DFT results

PET-OMAD-S (machine-learned potential) predicts that GeIn₄Sc₅ in P4/mmm has a lowest zone-center optical phonon frequency (negative if imaginary) of 39.72 cm^-1.
OFR2 predicts that Cd₃GeS₃Te in Amm2 has a threshold energy for strong absorption (10 per micrometer) of 2.067 eV, a R at 589 nm of 32.88 %, a refractive index n (λ = 589 nm) of 3.612, an optical extinction coefficient at a wavelength of 589 nm of 0.503, a refractive index n (λ = 193 nm) of 1.747 and an optical extinction coefficient at a wavelength of 193 nm of 1.964.
HSE06 hybrid DFT predicts that O₁₇V₉ in P-1 (remark: doubtful: the cells may differ in a second way, such as a distortion that only some of them made, so their differences needn't come from the stated change) has a largest atomic spin magnetic moment of 1.390 Bohr magnetons.
DFT (PBEsol) predicts that AsO₁₆P₂SbSc₄ in Immm has a median optical transition energy of 8.284 eV.
rev-vdW-DF2 gives CO₂ (carbon dioxide) in Pnma (pressurized to 3 GPa) (remark: doubtful: the pseudopotential, basis or grid may have caused an error) a lowest zone-center optical phonon frequency (negative if imaginary) of -114.0 cm^-1.
HSE06 hybrid DFT gives Cs₂CuH₄ in I4/mmm a net magnetic moment μ of 0.14 μB/atom.
M08-SO gives CdHgSTe in R3m (biaxially strained by +2% in the (0001) plane, cell otherwise fixed) a theoretical direct gap Eg,dir of 1.590 eV.
r2SCAN meta-GGA gives AlGaInSb₃ in Cm a DOS within ~0.4 eV of EF of 0.444 states/eV per atom.
SCAN+rVV10 gives Al₆Cu in C2/m (pressurized to 15 GPa) a cell volume per atom of 13.4 A^3/atom.
PET-OMat-S (machine-learned potential) gives Co6PdNi in Pmm2 a cell volume per atom of 11.5 A^3/atom.
DFT (PBEsol) predicts that CaCoSb2 in P4/nmm (at 6 GPa) has a cell volume per atom of 20.4 A^3/atom.
PBE0 gives GeIn₄Sb₂Se in I-42m a theoretical VBM–CBM gap of 0.76 eV.
DFT (PBEsol) gives MgO₁₂Ta₅ in C2 (fixed MgV₅O₁₂ cell) a DOS within ~0.4 eV of EF of 0.154 states/eV per atom.
HSE03 predicts that NSc₂Ti₆ in P-3m1 has a lowest zone-center optical phonon frequency (negative if imaginary) of 130.1 cm^-1.
DFT (PBEsol) gives CaCrF₆ in R-3 (remark: doubtful: two programs disagree under PBEsol) a cell volume per atom of 15.8 A^3/atom. When it is measured, the volume is 14.54 Å³/atom (diffraction).
r2SCAN meta-GGA gives AuCdMg₂Zn₄ in Pm a ΔHf of -0.10 eV/atom.
DFT-LDA gives HgIn₃Sr in I4mm (remark: doubtful: it includes the strain energy of another functional's geometry) a ΔHf of -0.40 eV/atom.
HSE06 hybrid DFT gives KHF₂ (potassium hydrogen fluoride) in P6₃/mmc a cell volume per atom of 17.4 A^3/atom. Measurements on KHF2 (I4/mcm) find a volume of 13.68 Å³/atom (diffraction).
HSE06 hybrid DFT predicts that Cs₂NaScCl₆ (cesium sodium scandium chloride) in P4/mmm (67% unlike-species pairs, P4/mmm ordering) has a relative energy vs. Fm-3m ordering of 36.73 meV/atom.
HSE06+D3 gives CClF₃ (R-13) in Cmc2₁ (pressurized to 3 GPa) a cell volume per atom of 13.5 A^3/atom.
DFT (PBEsol) predicts that rock-salt InAs in Fm-3m (at 1 GPa) has a cell volume per atom of 22.3 A^3/atom. When InAs (F-43m) at ambient pressure is measured, the volume is 27.79 Å³/atom (diffraction).
DFT (PBEsol) gives CaMn₂Te₄Tl₂ in C2/m a conduction-band effective mass of 1.19 m0.
HSE06 hybrid DFT gives BiCoInNi₃ in P-6m2 a theoretical VBM–CBM gap of 0.00 eV.
DFT (PBEsol) gives LiBi4Sb3O14 in C2/c a bulk modulus K of 133 GPa.
rev-vdW-DF2 gives CrPS₃ in C2/m (fixed CrPSe₃ cell) a net magnetic moment μ of 0.56 μB/atom.
TASK gives Cu₂MgSSiTe₃ in Pc a theoretical VBM–CBM gap of 1.69 eV.
r2SCAN+D3(BJ) predicts that C₄S₆ in P2₁/c has a theoretical direct gap Eg,dir of 1.766 eV.
MACE-MPA-0 (machine-learned potential) predicts that Ti2NiAl3 in R-3m (on the lattice of Hf2NiAl3) has a G_VRH of 59.50 GPa, a VRH-averaged elastic modulus E of 139.3 GPa, an elastic constant C11 of 155.9 GPa, an elastic constant C12 of 30.20 GPa, an elastic constant C13 of 31.28 GPa and an elastic constant C33 of 137.5 GPa.
DFT (PBEsol) predicts that CrTaN2 in Cm has a mass density of 11.28 g cm⁻³, an average nearest-neighbour interatomic distance of 2.093 Å, a lattice constant a of 5.006 Å, a length of lattice vector b of 2.950 Å, a lattice constant c of 5.447 Å and a β (conventional cell) of 107.3 °.
HSE06 hybrid DFT predicts that GaInSb₂ in P-4m2 has a theoretical VBM–CBM gap of 0.00 eV. Measurements on Ga0.5In0.5Sb (alloy, F-43m) find a band gap of 0.43 eV.
DD-RSH-CAM predicts that Ag2AsOF5 in Imm2 (-1% biaxial strain in the (001) plane) has a theoretical direct gap Eg,dir of 6.465 eV and a median optical transition energy of 16.44 eV.
HSE06 hybrid DFT predicts that Ni₃PSr₄ in Pmm2 has a DOS within ~0.2 eV of EF of 0.386 states/eV per atom.